Formula, Symmetry, System, Method, Mean atomic volume [Å³/atom], experiment
1T-HfS2, P-3m1, at 4 gigapascals, r2SCAN+D3(BJ), 20.3, -
MgCu2Sn, Fm-3m, -, DFT-HSE06, 16.2, -
NaZnSeH, R-3m, -1.5% biaxial strain in the (11-20) plane, DFT-PBEsol, 17.6, -
2H-TaS2, -, (0001) in-plane biaxial strain of -1.5%, HSE06+D3(BJ), 17.5, unstrained TaS2 (P63/mmc): volume 19.18 Å³/atom (diffraction)
Ta2AuZn, Cmm2, -, rSCAN, 16.8, -
SrSn2SbAs, C2/m, -, DFT-HSE06, 30.3, -
IrCu8, I4/mmm, under uniaxial strain of -1.5% in the [110] direction, DFT-HSE06, 12.2, -
HgZn3S2Se2, Cmm2, -, MACE-MPA-0 (machine-learned potential), 23.5, -
SrS3, Aea2, -, SOGGA, 23.6, -
In6NP4As, P3m1, at 0.5 GPa, r2SCAN50, 23.4, -
TiO2, P21/c, -, rigid-ion Morse (force field), 23.3, TiO2 (P42/mnm): volume 10.41 Å³/atom (diffraction)
Sn2BO3Br, P321, -, DFT-PBEsol, 18.9, -
GaAl2PAs2, I-4m2, -, DFT-r2SCAN, 22.0, -
In7P4As3, R3m, -, GFN1-xTB (tight binding), 27.2, -
MgCd2Se3, P63mc, -, DFT-PBEsol, 27.5, -
Sr2Ca2Bi2S, I4/mmm, under uniaxial strain of -1.5% in the [001] direction, DFT-r2SCAN, 33.6, -
Nb5Ni, Cmmm, -, r2SCAN+rVV10, 16.6, Nb5Ni (Fd-3m): volume 16.44 Å³/atom (diffraction)
BiAsSe, C2/m, at 1.5 GPa, DFT (LDA), 25.6, -
Al3AsSb2, I-4m2, (001) in-plane biaxial strain of -3.6%, PET-OMAD-S+D3(BJ) (machine-learned potential), 25.2, -
TiSnPt3Se10, P3m1, at 1.5 gigapascals, GFN1-xTB (tight binding), 18.5, -
Ti2CGe MAX phase, -, (10-10) in-plane biaxial strain of +1.5%, MS-PBEl, 13.6, -
TaRh, P4/nmm, -, DFT-PBEsol, 15.8, -
Mg3Zn5S7Se, P3m1, -, PET-MAD-S 1.6 (machine-learned potential), 21.1, -
Sr2SnO2SeS, Cm, (100) in-plane biaxial strain of +0.5%, DFT-r2SCAN, 20.9, -
Li2Mg, Cmcm, -, SevenNet-0 (machine-learned potential), 20.3, -
β-WB, Cmcm, +2.4% uniaxial strain along [010], optB88-vdW, 10.6, unstrained WB (I41/amd): volume 10.27 Å³/atom (diffraction)
B3AlP3As, Amm2, at 3 gigapascals, DFT-HSE06, 14.0, -
TiRhZn, C2/c, -, DFT-PBEsol, 14.1, -
MoGeSi, Fdd2, -, DFT-PBEsol, 14.0, -
Br3F, Cmc21, -, SCAN+rVV10, 26.6, -
Mg3Y2O6, R3m, -, MACE-MPA-0+D3(BJ) (machine-learned potential), 13.8, -
Ti3GeO8, Pmmm, -, optPBE-vdW, 10.5, -